Calculated properties

With PBEsol, we obtain for Co2Mo (Immm, orthorhombic) (+3% biaxial strain parallel to (001)) a net magnetic moment μ of 0.4 Bohr magnetons per atom.

As measured, unstrained HgTe (F-43m) has a band gap of 0 eV (a semimetal, at an unstated temperature). With HSE06, we obtain for HgTe (F-43m, cubic) ((110) in-plane biaxial strain of +1.5%, no out-of-plane cell relaxation) a calculated Eg of 0.0 eV.

With MACE-MPA-0 (machine-learned potential), we obtain for CdCs3H5 (I4/mcm, tetragonal) a volume of 25 Å^3/atom.

With HSE12s+SOC, we obtain for TaHfN (Pmn21, orthorhombic) a calculated Eg of 0.0 eV.

Calculations on CuPS3 (P42/mnm) (+3.6% uniaxial strain along [001]) with r²SCAN yield a mean lateral strain ε_lat of -1.883 %.

With r²SCAN, we obtain for TiAl3-type Pt3V (+0.75% uniaxial deformation along [110]) (remark: without LO-TO splitting) a highest Γ-point phonon frequency of 192 1/cm.

Calculations on ZnMg3O4 (C2/m, monoclinic) (-0.8% biaxial strain parallel to (010)) with PET-OMat-S (machine-learned potential) yield a volume of 10 Å^3/atom.

With LAK, we obtain for Ga3SrSi (I4mm, tetragonal) (remark: doubtful) an average DOS within approximately ±0.2 eV of the Fermi level of 0.209 states/eV per atom.

Calculations on Zn2Sr3K (P4mm, tetragonal) with HSE06 (remark: doubtful: it includes the strain energy of another functional's geometry) yield a formation energy from the elements of 0.0 eV/atom.

With HSE06, we obtain for Mg2PtO4 (Cmmm) a volumetric mass density of 6.619 g/cc, a mean nearest-neighbour distance of 2.045 Å, a unit cell dimension a of 5.965 Å, a b of 8.521 Å, a c lattice constant of 3.037 Å and a mean Mg-site bond distance (CN = 6) of 2.134 Å.

In the lab, GaAs (P63mc) shows a highest zone-centre phonon of 267 cm⁻¹ (nanostructure, Raman scattering at room temperature). Calculations on wurtzite GaAs (P63mc, hexagonal) (-1% biaxial strain parallel to (11-20)) with PBEsol (remark: without LO-TO splitting) yield a highest Γ-point phonon frequency of 269 1/cm.

With HSE06, we obtain for CsLiTeCl6 (P312) (at 6 GPa) a calculated smallest valence-to-conduction band gap at the same k-point of 3.129 eV.

With rVV10, we obtain for NOCl (P21/c, monoclinic) (pressurized to 2 GPa) a distance from nitrogen to the furthest atom in its first coordination sphere of 1.122 Å and a dilatation ΔV/V of -12.35 %.

With PBEsol, we obtain for Ga2In2AsSbP2 (Pm, monoclinic) (pressurized to 1 GPa) a volume of 25 Å^3/atom.

With r²SCAN, we obtain for La4Mg6CaBa (I4/mmm, tetragonal) a volumetric mass density of 3.670 g/cc, a mean nearest-neighbour distance of 3.443 Å, a unit cell dimension a of 5.707 Å, a c lattice constant of 24.42 Å, an average distance from Ba to its 14 nearest neighbors of 3.827 Å and an average distance from Ca to its 14 nearest neighbors of 3.803 Å.

Calculations on GaScMgO4 (Imma, orthorhombic) with LDA yield a hole effective mass mh* harmonically averaged over directions of 1.131 m_e.